[DFT-HSE06] danburite (CaSi2B2O8): cell volume per atom = 10.6 Å3/atom [lab value: volume = 10.45 Å³/atom (298 K, diffraction)]
[DFT-PBEsol] zirconium oxide (ZrO2) (P42/nmc): cell volume per atom = 11.1 Å3/atom [lab value: volume = 11.13 Å³/atom (diffraction)]